First-principles data

According to DFT (r2SCAN), tetragonal Rb$_{2}$SeCl$_{4}$IBr (I4mm) (remark: doubtful: the cell and its end members may not have kept one structure) has an alloy formation enthalpy from the I4/mmm parent compounds Rb$_{2}$SeCl$_{4}$Br$_{2}$ and Rb$_{2}$SeCl$_{4}$I$_{2}$ of 4.610 meV per atom.
At the DFT-PBEsol level, Ruddlesden–Popper Ti$_{2}$Sr$_{3}$O$_{7}$ (I4/mmm) (strained +0.75% in shear between [100] and [001]) shows an ε$_{s}$ of 129.6. As measured, unstrained Ti2Sr3O7 (I4/mmm) has a static permittivity of 58 (ceramic, microwave frequency).
At the DFT (r2SCAN) level, rhombohedral Zn$_{2}$CdBeS$_{4}$ (R3m) (under biaxial strain of +3% in the (0001) plane) shows a strain energy E$_{s}$ of 14.41 meV per atom and a half-trace of the in-plane stress tensor (compression negative) of 3.769 GPa.
At the DFT-PBEsol level, rhombohedral AuK$_{4}$RbSb$_{2}$ (R$\bar{3}$m) shows an incompressibility of 17 GPa.
At the r2SCAN+D4 level, I3F (Cmc21) shows a mean atomic volume of 36.5 Å³/atom.
At the r2SCAN-L level, orthorhombic AlWSe$_{4}$ (Cmmm) shows a mean atomic volume of 22.6 Å³/atom.
At the hybrid DFT (HSE06) level, rhombohedral GaCoBa$_{2}$ (R3m) (remark: without LO-TO splitting) shows a highest-frequency Γ mode without LO–TO splitting of 165 cm⁻¹.
According to hybrid DFT (HSE06), chalcostibite CuSbS2 (Pnma) (+1.2% uniaxial strain along [100]) has a unit-cell parameter a of 6.140 angstrom, a b-axis length of 3.800 angstrom, a unit cell dimension c of 14.54 angstrom, a mass per unit volume of 4.882 g/cm3, a mean distance to the closest neighbouring atom of 2.356 angstrom and a shortest bond length from S to its first coordination sphere of 2.327 angstrom. Measurements on CuSbS2 (orthorhombic chalcostibite, Pnma) find a = 6.021, b = 3.802, c = 14.501 Å (powder XRD, on the paper's own axes). Measurements on unstrained CuSbS2 (chalcostibite, Pnma) find a density of 4.95 g/cm³.
According to DFT (r2SCAN), ScTaO2 (R3m) (on the lattice of ScTaN2) has an in-plane ρλ product of 14.35 10⁻¹⁶ Ω m² and a ρ × λ parallel to the c axis of 15.54 10⁻¹⁶ Ω m².
According to hybrid DFT (HSE06), hexagonal Co$_{2}$NiSiGe (P$\bar{6}$m2) (P = 12 GPa) has a calculated energy gap of 0.00 eV.
According to rVV10, HfPtS3Se (Cm) has an E$_{f}$ of -0.93 eV atom⁻¹.
At the TASK level, rhombohedral MgSrC$_{2}$O$_{6}$ (R$\bar{3}$) (under biaxial strain of -1% in the (0001) plane) shows a calculated energy gap of 6.62 eV.
At the DFT (LDA) level, orthorhombic AlInAsBi (Pmm2) shows a VRH shear modulus G of 23.76 GPa, an E$_{VRH}$ of 61.86 GPa, a ν$_{H}$ of 0.302, a longitudinal acoustic velocity (polycrystalline average) of 3.721 km s⁻¹, a v$_{t}$ (polycrystal) of 1.982 km s⁻¹ and a Debye temperature from elastic wave velocities of 214.0 K.
According to DFT-PBEsol, orthorhombic MoRuTi$_{2}$N$_{2}$ (Imm2) has an electron-phonon resistivity at 300 K of 35.8 μΩ cm.
According to hybrid DFT (HSE06), rhombohedral Al$_{2}$Ga$_{4}$BP$_{7}$ (R3m) has a calculated minimum direct band gap of 1.472 eV and a hole effective mass (harmonic mean over directions) of 0.282 m0.
At the DFT-PBEsol level, Ga4C3 (R-3m) (+0.8% biaxial strain in the (0001) plane) shows a calculated energy gap of 0.26 eV.